{"compound": "AlCu2Ti", "space_group": "Fm-3m", "method": "PBEsol", "average volume per atom [A^3/atom]": 13.2, "experiment": "volume = 13.66 Å³/atom (diffraction)"}
{"compound": "Co6PdPt5", "space_group": "Immm", "method": "r2SCAN", "average volume per atom [A^3/atom]": 13.3}
{"compound": "D019 Fe3Ge", "space_group": "P6_3/mmc", "system": "+2.4% [0001] uniaxial strain, lateral dimensions fixed", "method": "r2SCAN", "calculated energy band gap [eV]": 0.00}
{"compound": "Al4Ni2AgIr", "space_group": "R-3m", "method": "PBEsol", "D(E) averaged from about 0.2 eV below to about 0.2 eV above EF [states/eV per atom]": 0.346, "G_Hill [GPa]": 62.01, "polycrystalline Young's modulus (Hill) [GPa]": 165.8, "single-crystal elastic constant C11 [GPa]": 282.0, "single-crystal elastic constant C12 [GPa]": 128.2, "single-crystal elastic constant C13 [GPa]": 104.8}